Q: What does DFT-r2SCAN give for Rb substituting for K in KNbO3 [P4mm] (1 in 8)?
A: The calculated widest gap near the Fermi level is 1.996 eV and the calculated gap between filled and empty levels is 1.996 eV.

Task: estimate the HSE06@PBE result for neutral v_O (next to 1 As and 1 Si) in As2Si3O9 [P6_3/m, #176] (28-site supercell).
Answer: calculated widest gap near the Fermi level 4.745 eV and calculated gap between filled and empty levels 4.745 eV

Task: estimate the DFT-PBEsol result for In_Ge in Ge3N4 [I-43d, #220] (In doping level: 16.7%).
Answer: calculated widest gap near the Fermi level 1.216 eV and calculated gap between filled and empty levels 0.000 eV

Task: estimate the DFT-HSE06 result for Si_P (site 5 of 6) in In2GaP3 [P3m1, #156] (Si doping level: 4.17%).
Answer: calculated widest gap near the Fermi level 1.350 eV and calculated gap between filled and empty levels 0.000 eV

Task: estimate the DFT-r2SCAN result for scheelite-type SrMoO4 [I41/a].
Answer: calculated widest gap near the Fermi level 4.164 eV and calculated gap between filled and empty levels 4.164 eV

Task: estimate the PBE0 result for neutral v_Zr in Cs2ZrBr3I3 [R3m, #160] (36-site supercell) (remark: doubtful).
Answer: calculated widest gap near the Fermi level 2.181 eV

Task: estimate the HSE06@PBE result for N_O in β-BeO (N doping level: 6.25%).
Answer: calculated widest gap near the Fermi level 5.570 eV, calculated gap between filled and empty levels 2.677 eV, net spin moment of the cell 1 μB and largest spin moment on one atom 0.255 μB
When undoped BeO (wurtzite, P63mc) is measured, the band gap is 10.6 eV.

Q: What does DFT-PBEsol give for GeSi4 [R3m, #160]?
A: The calculated widest gap near the Fermi level is 0.391 eV and the calculated gap between filled and empty levels is 0.391 eV.
Experimentally, Si0.8Ge0.2 (alloy, amorphous) has an optical gap of 1.62 eV (film, hydrogenated (a-Si1-xGex:H), glow discharge).

Q: What does PBE0@PBE give for a neutral Al-on-La antisite in LaYAl2O6 [R32] (40-atom cell)?
A: The calculated widest gap near the Fermi level is 6.735 eV and the calculated gap between filled and empty levels is 6.735 eV.

Task: estimate the DFT-r2SCAN result for Al4P3As [Cm, #8].
Answer: calculated widest gap near the Fermi level 1.797 eV and calculated gap between filled and empty levels 1.797 eV

Q: What does HSE06@PBE give for YAlO3 [R32, #155]?
A: The calculated widest gap near the Fermi level is 5.994 eV and the calculated gap between filled and empty levels is 5.994 eV.

Q: What does vdW-DF-cx give for Sc7InN8 [C2/m]?
A: The calculated widest gap near the Fermi level is 0.346 eV and the calculated gap between filled and empty levels is 0.346 eV.